DFT results

With PBEsol+U+SOC, we obtain for NaZnP (P-6m2) a calculated min. direct gap of 0.977 eV.
Calculations on monoclinic CaTeF$_6$ (C2/m) with HSE06 yield a calculated min. direct gap of 5.756 eV, a G$_H$ of 17.92 GPa, a Young's modulus (Voigt–Reuss–Hill average) of 41.89 GPa, a Voigt-Reuss-Hill Poisson ratio ν$_{VRH}$ of 0.169, an isotropic aggregate V$_P$ of 3.947 km s⁻¹ and a transverse acoustic velocity v$_T$ in polycrystalline form of 2.491 km s⁻¹.
Calculations on monoclinic NaAlSe$_2$ (C2) (under uniaxial strain of +2.4% in the [010] direction, other dimensions fixed) with SCAN yield a calculated min. direct gap of 3.302 eV.
Calculations on tetragonal bismuth vanadate (I4$_1$/a) (cell parameters taken from InVO$_4$) with CAM-B3LYP yield a calculated min. direct gap of 5.804 eV.
With r²SCAN, we obtain for trigonal Mg$_3$Cd$_3$Se$_5$Te (P3m1) (uniaxial strain ε = -0.8% along [0001]) a calculated min. direct gap of 1.053 eV.
Calculations on hexagonal NaMgP (P$\bar{6}$m2) with HSE06 yield a calculated min. direct gap of 1.590 eV.
Calculations on hexagonal NaGeAs (P6$_3$mc) (cell parameters taken from NaGeP) with PBEsol yield a calculated min. direct gap of 1.354 eV.
Calculations on hexagonal WSTe (P$\bar{6}$m2) with HSE06+D3(BJ) yield a calculated min. direct gap of 0.533 eV.
With vdW-DF3-opt1, we obtain for Y2SnSe4 (C2/m) a calculated min. direct gap of 1.345 eV.
Calculations on CuH4WNS4 (I-4) with DD-PBE0+SOC yield a calculated min. direct gap of 3.163 eV.
Calculations on AgAlP2Se5S (P1) with evGW0@r²SCAN yield a calculated min. direct gap of 2.764 eV.
Calculations on tetragonal InHCl (I4/mmm) (at 6 GPa) with GW (G0W0@r²SCAN) yield a calculated min. direct gap of 3.763 eV.
As measured, MgBi2O6 (P42/mnm) has an optical gap of 1.61 eV (diffuse reflectance). Calculations on trigonal MgBi$_2$O$_6$ (P$\bar{3}$1m) with rev-vdW-DF2 (remark: doubtful: the gap is so narrow that the bands may be crossed or inverted) yield a calculated min. direct gap of 0.039 eV.
In the lab, Al0.40In0.60N (alloy, P63mc) shows an optical gap of 2.3 eV (film, 298 K, apparent gap, high residual carrier concentration, optical transmittance). With PBEsol, we obtain for orthorhombic Al$_2$In$_3$N$_5$ (Imm2) a calculated min. direct gap of 0.693 eV.
With TM, we obtain for trigonal PtZr$_3$SSe$_7$ (P3m1) a calculated min. direct gap of 0.790 eV.
Experimentally, MoTe2 (P63/mmc) has a smallest direct gap of 1.06 eV (roughly, as the A exciton's energy, at an unstated temperature, by spectroscopic ellipsometry, on exfoliated multilayer flakes). Calculations on 2H-molybdenum ditelluride (P6$_3$/mmc) (under uniaxial strain of -1.5% in the [1$\bar{1}$00] direction, other dimensions fixed) with HSE06 yield a calculated min. direct gap of 1.476 eV.
In the lab, Te (P3121) shows a band gap of 0.34 eV (300 K). Calculations on Te (R-3) with r²SCAN yield a calculated min. direct gap of 0.930 eV.
Calculations on Hf2SnS3Se3 (P3m1) (+3% biaxial strain in the (0001) plane, other dimensions held) with rVV10 yield a calculated min. direct gap of 0.757 eV.
With HSE06, we obtain for rhombohedral InGa$_4$P$_2$As$_3$ (R3m) a calculated min. direct gap of 1.412 eV and a harmonic average of the effective mass of holes over crystal directions of 0.167 m_0.
Experiment gives unstrained ZnS (sphalerite, F-43m) a band gap of 3.6 eV. With PBEsol+D3, we obtain for ZnS (P3m1) (+2% biaxial strain in the (11-20) plane) a calculated min. direct gap of 2.000 eV.
As measured, MgGeN2 (Pna21) has a band gap of 4.28 eV (film, optical transmittance). Calculations on MgGeN2 (R-3m) (-1% uniaxial strain along [11-20]) with HSE06@PBE yield a calculated min. direct gap of 4.156 eV.
With HSE06, we obtain for trigonal SrGaP (P3m1) a calculated min. direct gap of 0.821 eV.
With PBEsol0, we obtain for MgHg3S4 (P3m1) (+6.75% shear strain between [1-100] and [0001]) a calculated min. direct gap of 1.524 eV.
With DD-r²SCANH, we obtain for orthorhombic strontium peroxide (Immm) (under uniaxial strain of +2% in the [100] direction, other dimensions fixed) a calculated min. direct gap of 6.171 eV.
Calculations on zinc-blende SiGe (under uniaxial strain of +2.25% in the [110] direction, other dimensions fixed) with MS2 yield a calculated min. direct gap of 2.153 eV.
Calculations on Li2HgS2 (I4/mmm) with r²SCANh yield a calculated min. direct gap of 1.818 eV.
Calculations on rhombohedral RbSnAs (R3m) with HSE12 yield a calculated min. direct gap of 1.137 eV and a harmonic average of the effective mass of holes over crystal directions of 0.300 m_0.
Calculations on monoclinic SrIn$_2$I$_4$ (C2/m) with HSE06 yield a calculated min. direct gap of 3.298 eV.
Calculations on hexagonal CsNaLa$_2$O$_4$ (P$\bar{6}$m2) with HSE06 yield a calculated min. direct gap of 4.487 eV.
Calculations on rhombohedral Al$_5$NP$_3$As (R3m) (cell parameters taken from Ga$_5$NP$_3$As) with HSE06 yield a calculated min. direct gap of 0.730 eV.
Calculations on orthorhombic AgCNS (-3% (001) biaxial strain, out-of-plane dimension fixed) with HSE06 yield a calculated min. direct gap of 3.536 eV.
With HSE06, we obtain for SrBa3S4 (P4/mmm) a calculated min. direct gap of 3.165 eV.